## Ca₂F₃Cl [R3m, no. 160]
r²SCAN results
remark: doubtful: it includes the strain energy of another functional's geometry
formation enthalpy: -3.83 eV atom⁻¹

## Mo [P6₃/mmc, no. 194]
PET-OMat-S (machine-learned potential) results
cell volume per atom: 16.1 Å³ per atom
measured: Mo (Im-3m): volume = 15.57 Å³/atom (diffraction)

## TeMoO₆, 2D sheet, +1.5% biaxial strain in its plane
GGA-PBEsol results
remark: doubtful
electron affinity: 7.63 eV

## W2Mo5N7 [P-6m2], +1% biaxial strain in the (0001) plane
r²SCAN results
theoretical bandgap: 0.00 eV

## ordered W₀.₅Mo₀.₅S₀.₅Se₁.₅ [P3m1, no. 156], +1% uniaxial strain along [11-20]
LDA results
theoretical minimum vertical band gap: 1.065 eV

## Ge5SSe4 [R-3m]
GGA-PBE results
formation enthalpy: -0.25 eV atom⁻¹

## YAlGa₂N₄ [R3m, no. 160]
PET-MAD-S 1.6 (machine-learned potential) results
second-order elastic constant C44: 106.1 GPa
Poisson's ratio from the Hill-averaged bulk and shear moduli: 0.287
polycrystalline longitudinal elastic wave velocity vl: 7.709 km s⁻¹
shear sound speed (polycrystalline): 4.210 km s⁻¹
Debye temperature ΘD from the average sound velocity: 641.2 K

## InAl₂Sb₃ [P3m1, no. 156]
GGA-PBE results
second-order elastic constant C13: 23.12 GPa
second-order elastic constant C33: 89.88 GPa
second-order elastic constant C44: 22.81 GPa
Poisson's ratio from the Hill-averaged bulk and shear moduli: 0.259
HV (empirical estimate): 3.897 GPa
polycrystalline longitudinal elastic wave velocity vl: 4.167 km s⁻¹

## Cd2Sn2S3Te [P3m1]
PBE+D3(BJ) results
formation enthalpy: -0.40 eV atom⁻¹

## Nb6CN2 [P-3m1], -1% biaxial strain in the (0001) plane
GGA-PBEsol results
cell volume per atom: 13.3 Å³ per atom

## CuZnGe₂O₆ [R3, no. 146]
PBE+U results
spin polarisation of the electronic states near the Fermi level: -99.97 %

## In₄Ga₂P₅As [Pm, no. 6]
GGA-PBE results
cell volume per atom: 25.0 Å³ per atom

## ordered Ta₀.₅Nb₀.₅ [Pm3̄m, no. 221], on the lattice of TaW
AM05 results
electronic DOS in a window of about ±0.2 eV centered on the Fermi energy: 1.304 states/eV per atom
average Fermi velocity: 6.103 10⁵ m/s

## WMoCSi [P3m1]
PET-MAD-S 1.6 (machine-learned potential) results
K0: 261 GPa

## Hg₆SSe₅ [R3, no. 146]
SevenNet-l3i5 (machine-learned potential) results
formation enthalpy: -0.19 eV atom⁻¹

## WMoO6 [P4/n], +1% uniaxial strain along [100]
GGA-PBEsol results
strain-induced change in total energy: 0.376 meV atom⁻¹
σ (uniaxial, tension positive): 1.269 GPa